DFT results

| Formula | Space group | System | Functional | Remark | Result | lab value |
|---|---|---|---|---|---|---|
| c-boron nitride | - | +2.4% uniaxial strain along [110], other dimensions held | PBE | - | static dielectric constant 7.1 | unstrained BN (F-43m): static permittivity 7.1 (300 K, infrared reflectivity) |
| cubic Sr2InTaO6 | Fm-3m, no. 225 | - | HSE06@PBE | - | calculated E_gap 5.95 eV | Sr2InTaO6 (P21/c): band gap 3.84 eV (powder, diffuse reflectance) |
| GaSbSe2Te | - | sheet, +4.5% biaxial strain in its plane | PBEsol | - | ΔE vs. the undeformed cell 27.85 meV/atom; mean in-plane 2D stress (positive = tensile) 3.439 N/m | - |
| AgCuGa2Se4 | I-4 | +1% biaxial strain in the (001) plane | PBE | - | average volume per atom 24.4 A^3/atom | - |
| TiTa | I41/amd | - | MACE-MPA-0 (machine-learned potential) | - | average volume per atom 17.4 A^3/atom | - |
| trigonal Cd2SeTe | P3m1, no. 156 | +0.8% biaxial strain in the (0001) plane | PBE+D3(BJ) | - | calculated E_gap 0.21 eV | - |
| ilmenite-type manganese metastannate | - | +3% biaxial strain in the (0001) plane | PBE | - | total magnetic moment per atom 0.00 μB per atom | - |
| rhombohedral In6CrO12 | R-3, no. 148 | - | CHGNet 0.3.0 (machine-learned potential) | without LO-TO splitting | highest phonon wavenumber at q = 0 (without LO–TO splitting) 550 1/cm | - |
| TaMnFe4 | P-6m2 | - | r²SCAN | doubtful: it includes the strain energy of another functional's geometry | E_form -0.05 eV atom⁻¹ | - |
| chalcopyrite lithium aluminum telluride | - | - | PBEsol | - | bulk modulus K 30 GPa | - |
| cubic B4SbP3 | P-43m, no. 215 | +3% biaxial strain in the (110) plane | GFN1-xTB (tight binding) | - | average volume per atom 13.7 A^3/atom | - |
| NiAs-type scandium monotelluride | P6_3/mmc, no. 194 | +1% biaxial strain in the (0001) plane | AM05 | - | calculated E_gap 0.00 eV | - |
| orthorhombic Ba2OCl2 | Cmmm, no. 65 | - | mBJ | - | calculated E_gap 4.12 eV | - |
| SrMn2As2 | P-3m1 | -0.8% biaxial strain in the (0001) plane | BLYP | - | largest single-site spin moment (m_max) 3.878 μ_B | unstrained SrMn2As2 (trigonal CaAl2Si2-type, P-3m1): ordered moment 3.6 μB (for Mn, neutron diffraction) |
| B2 RuTa | Pm-3m | - | PBE | - | N(E) within ~0.2 eV of EF 1.559 states/eV per atom; avg. Fermi velocity vF 3.337 10⁵ m/s | - |
| Li2CoTiO4 | C2/m | - | PBE | - | cell length a 9.898 Å; lattice parameter b 2.942 Å; c 5.118 Å; volumetric mass density 4.179 g/cm3; mean nearest-neighbor separation 2.027 Å | - |
| NaCuInGaO4 | P3m1 | - | PBEsol | doubtful: it includes the strain energy of another functional's geometry | E_form -1.38 eV atom⁻¹ | - |
| ScSr2VO6 | P4/mmm | - | PET-OMat-S (machine-learned potential) | - | elastic stiffness coefficient c44 72.73 GPa | - |
| cubic Eu3Pd4In4 | I-43m, no. 217 | - | PBEsol | - | calculated E_gap 0.00 eV | - |
| MoSnS4 | - | ultrathin sheet | PBEsol | - | mean nearest-neighbor separation 2.428 Å; thickness t measured between outermost atomic centres 2.859 Å; cell length a 3.408 Å; lattice parameter b 6.430 Å; Mo-site bond length averaged over the 6 nearest neighbours 2.412 Å | - |
| Ce2YScO6 | P3m1 | at 8 GPa | PBEsol | - | ΔV/V0 -5.142 % | - |
| rhombohedral Mg3Zn2O5 | R-3m, no. 166 | - | vdW-DF-cx | - | electron effective mass 0.29 m0 | - |
| rhombohedral Cs4CdAsP | R3m, no. 160 | - | HSE06@PBE | - | calculated minimum direct energy gap 1.520 eV | - |
| cubic Cr3GaO | Pm-3m, no. 221 | on the lattice of Cr3GaN | SCAN | - | total magnetic moment per atom 0.65 μB per atom | - |